Simulation summary

| compound | theory | energy of formation [eV per atom] | lab value |
|---|---|---|---|
| zincblende magnesium selenide | MACE-MPA-0+D3(BJ) (machine-learned potential) | -1.25 | MgSe (Fm-3m): formation enthalpy = -293 kJ/mol, or -1.52 eV/atom (powder, tabulated experimental enthalpy) |